Computed values

[LAK] CsTa3O12Se2 (P-3m1, no. 164): volume = 15.8 Å³ per atom [measured: volume = 15.47 Å³/atom (293 K, diffraction)]
[PBE0] In5CoCe (P4/mmm, no. 123): volume = 23.8 Å³ per atom [measured: volume = 22.80 Å³/atom (diffraction)]
[GGA-PBEsol] fangite (Tl3AsS4): volume = 26.6 Å³ per atom [measured: volume = 27.39 Å³/atom (diffraction)]
[rVV10] sodium hydride (Fm-3m, no. 225): volume = 13.7 Å³ per atom [measured: volume = 14.53 Å³/atom (diffraction)]
[vdW-DF2] merenskyite (palladium ditelluride): volume = 29.0 Å³ per atom [measured: volume = 23.90 Å³/atom (113 K, diffraction)]
[optB88-vdW] lutetium monosilicide (Cmcm, no. 63): volume = 20.0 Å³ per atom
[optB88-vdW] Cs2Ba3P4O14 (P212121, no. 19): volume = 17.6 Å³ per atom [measured: volume = 17.60 Å³/atom (296 K, diffraction)]
[GGA-PBE] BiVO2(SeO3)2 (P21/c) (remark: it relaxed far from the starting structure): volume = 15.2 Å³ per atom [measured: volume = 13.71 Å³/atom (293 K, diffraction)]